{"formula": "Ni7 Ti2", "sg": "No. 69", "xc": "DFT-LDA", "DOS near EF (about ±0.2 eV) [states/eV per atom]": 0.977}
{"formula": "Al5 S6", "sg": "No. 12", "case": "on the lattice of Sc5S6", "xc": "OFR2", "calculated band-gap energy [eV]": 0.00}
{"formula": "Ta1 Ti5", "sg": "No. 189", "xc": "HSE12s", "mean atomic volume [Å³ per atom]": 17.4}
{"formula": "Cu1 K5 O2 Te1", "sg": "No. 123", "xc": "r2SCAN meta-GGA", "shear modulus (VRH average) [GPa]": 11.53, "E_VRH [GPa]": 30.02, "C11 [GPa]": 46.65, "C12 [GPa]": 9.60, "C13 [GPa]": 16.32}
{"formula": "Si5 Sn1", "sg": "No. 65", "xc": "OFR2", "remark": "doubtful: it includes the strain energy of another functional's geometry", "E_form [eV/atom]": 0.63}
{"formula": "C5 Fe1 O5", "sg": "No. 15", "case": "+2% biaxial strain in the (001) plane, other dimensions held", "xc": "HISS", "remark": "doubtful", "hole effective mass mh* harmonically averaged over directions [m₀]": 7.547}
{"formula": "β-dimolybdenum nitride", "case": "+1.6% uniaxial strain along [110]", "xc": "MACE-MPA-0 (machine-learned potential)", "mean atomic volume [Å³ per atom]": 12.3, "experiment": "unstrained Mo2N (I41/amd): volume 11.76 Å³/atom (diffraction)"}
{"formula": "Al3 In2 P7 Tl2", "sg": "No. 160", "xc": "SevenNet-0 (machine-learned potential)", "bulk modulus B0 [GPa]": 65}